Simulation summary

Hg4BeSe5 (I-4, tetragonal)
functional: r2SCAN + SOC
remark: The undoped crystal's own electrons and holes change the coefficient by 10 μV/K or more up to 10¹⁹ per cm³ at 300 K, up to 10¹⁹ at 600 K and up to 10²⁰ at 900 K, and the second set's often at heavier doping and lower temperature too. Those values, of which some even have their sign reversed, hang on the gap, and on giving electrons and holes the same relaxation time. r2SCAN usually makes a gap too narrow. HSE06 gives these bands a gap of 0.50 eV
undoped conductivity over relaxation time (300 K): 0.21 ×10¹⁸ per Ω m s
undoped conductivity over relaxation time (600 K): 0.85 ×10¹⁸ per Ω m s
undoped conductivity over relaxation time (900 K): 1.8 ×10¹⁸ per Ω m s

Cs2Ni3Se4 (Fmmm, orthorhombic)
functional: r2SCAN+rVV10
formation energy: -0.78 eV/atom

Ca4MgSe5 (R-3m, rhombohedral)
functional: r2SCAN+rVV10
vibrational free energy (50 K): 29 meV/atom
vibrational free energy (100 K): 25 meV/atom
vibrational free energy (200 K): 6 meV/atom
vibrational free energy (298 K): -24 meV/atom
vibrational free energy (600 K): -160 meV/atom
vibrational free energy (1000 K): -400 meV/atom

CaMg2As2 (P-3m1)
functional: r2SCAN + SOC
undoped carriers of each sign (900 K): 4.5e+15 per cm³

monoclinic NaSbS2
functional: r2SCAN + SOC
undoped conductivity over relaxation time (600 K): 8.8e-05 ×10¹⁸ per Ω m s
undoped conductivity over relaxation time (900 K): 0.0071 ×10¹⁸ per Ω m s

Ti(IO3)4 (P-1, triclinic), n-type carriers
functional: HSE06 + SOC
Seebeck coefficient at 300 K (doping 1e+18 per cm³): -478 μV/K
Seebeck coefficient at 300 K (doping 1e+19 per cm³): -284 μV/K
Seebeck coefficient at 300 K (doping 1e+20 per cm³): -120 μV/K
Seebeck coefficient at 300 K (doping 1e+21 per cm³): -53 μV/K

Mg3Nb2O8 (C2/m, monoclinic), hole carriers
functional: HSE06 + SOC
Seebeck coefficient at 600 K (doping 1e+18 per cm³): 801 μV/K
Seebeck coefficient at 600 K (doping 1e+19 per cm³): 603 μV/K
Seebeck coefficient at 600 K (doping 1e+20 per cm³): 404 μV/K
Seebeck coefficient at 600 K (doping 1e+21 per cm³): 204 μV/K

CaSn5Te6 (C2/m), holes
functional: r2SCAN + SOC
remark: The undoped crystal's own electrons and holes change the coefficient by 10 μV/K or more up to 10¹⁸ per cm³ at 600 K and up to 10¹⁹ at 900 K, and the second set's often at heavier doping and lower temperature too. Those values hang on the gap, and on giving electrons and holes the same relaxation time. r2SCAN usually makes a gap too narrow. HSE06 gives these bands a gap of 0.51 eV
Seebeck coefficient at 600 K (doping 1e+18 per cm³): 401 μV/K
Seebeck coefficient at 600 K (doping 1e+19 per cm³): 297 μV/K
Seebeck coefficient at 600 K (doping 1e+20 per cm³): 168 μV/K
Seebeck coefficient at 600 K (doping 1e+21 per cm³): 66 μV/K

leonardsenite (MgAlF5·2H2O)
functional: DFT-r2SCAN
volume: 9.2 Å³/atom
experiment: volume 9.32 Å³/atom (diffraction)

Li7VN4 (P42/nmc), at 600 K
functional: DFT-r2SCAN
lattice thermal conductivity (a): 2.9 W/(m K)
lattice thermal conductivity (b): 2.9 W/(m K)
lattice thermal conductivity (c): 3.7 W/(m K)

RhAsSe (P2_13, cubic), hole carriers
functional: r2SCAN + SOC
remark: The undoped crystal's own electrons and holes change the coefficient by 10 μV/K or more up to 10¹⁸ per cm³ at 900 K, and the second set's often at heavier doping and lower temperature too. Those values hang on the gap, and on giving electrons and holes the same relaxation time. r2SCAN usually makes a gap too narrow. HSE06 gives these bands a gap of 1.47 eV
Seebeck coefficient at 600 K (doping 1e+18 per cm³): 682 μV/K
Seebeck coefficient at 600 K (doping 1e+19 per cm³): 484 μV/K
Seebeck coefficient at 600 K (doping 1e+20 per cm³): 289 μV/K
Seebeck coefficient at 600 K (doping 1e+21 per cm³): 117 μV/K

CaPtSi3 (I4mm)
functional: PBEsol + SOC
plasma energy: 4.5 eV
root mean square Fermi speed: 0.69 ×10⁶ m/s
states of both spins at Fermi level: 0.28 per eV per atom
electron phonon coupling lambda: 0.44
transport electron phonon coupling: 0.43
phonon energy below which half of the transport coupling lies: 20 meV